crystal, symmetry, system, method, remark, result, experiment
ordered SnW0.5Mo0.5S4, "Pmm2, no. 25", "substitutional gallium impurity at the tin site (site 1 of 2), 1 out of 4", rVV10, -, "a 3.409 angstrom; cell length b 11.94 angstrom; cell length c 6.375 angstrom; doped-site bond distance d_avg, averaged over the 6 nearest neighbours 2.623 angstrom; relative change in volume per atom -0.486 %", -
hexagonal cadmium sulphide(10-10) slab, -, slab thickness = 3.6 Å, HSE06@PBE, -, calculated Eg (direct) 2.867 eV, bulk CdS (P63mc): band gap 2.58 eV (at 1.3 K)
alpha-beryllium iodide, "Ibam, no. 72", "substitutional boron impurity at the beryllium site, with 10% boron", PBE+D3(BJ), -, maximum local spin moment 0.309 μ_B, -
ordered Mg0.25Cd0.25Zn0.5S(010) slab, "Cm, no. 8", slab thickness = 9.8 Å, r2SCAN meta-GGA, -, E_vac − E_CBM 3.5 eV, -
MnInAl, "Fmmm, no. 69", -, GGA-PBEsol, -, a 5.531 angstrom; cell length b 8.414 angstrom; cell length c 9.145 angstrom, -
trigonal selenium, -, "neutral oxygen interstitial, 27 atoms per supercell", GGA-PBE, -, maximum host-atom displacement 0.462 angstrom, -
RuNiSi2, "P21, no. 4", -, GGA-PBEsol, without LO-TO splitting, ω_max(Γ) 441 cm⁻¹, -
CdZn2O3, "R3, no. 146", -, HSE06@PBE, -, calculated band gap 1.8 eV, -
TiFe, Pm-3m, "(110) surface, 16.5 Å film", GGA-PBEsol, -, surface energy per unit area 2.8 J/m2, -
CsCl-type HfCo(110) slab, -, slab thickness = 11.2 Å, GGA-PBE, doubtful, electronic density of states near the Fermi level (within about 0.2 eV) 0.813 states/eV per atom; maximum local spin moment 0.001 μ_B; degree of spin polarisation around EF 18.99 %, -
ordered Mg0.75Zn0.25O(100) slab, "I4/mmm, no. 139", slab thickness = 10.7 Å, GGA-PBE, -, surface energy per unit area 0.8 J/m2, -
zinc-blende ZnSe, -, "substitutional gold impurity at the zinc site, 1 out of 16", GGA-PBE, -, substitution energy 2.2 eV, -